Simulation summary

tetragonal La1 O4 V1 (0 0 1) in I4_1/a, no. 88, 8.9 Å thick film | HISS | calculated bandgap energy 5.29 eV [experimental value: bulk La1 O4 V1 (monoclinic monazite, P21/c): band gap 3.5 eV (powder)]
tetragonal Ca1 Pt2 Sc1 Ti1 (1 0 0) in I-4m2, no. 119, 13.1 Å thick film | DFT-LDA | calculated bandgap energy 0.00 eV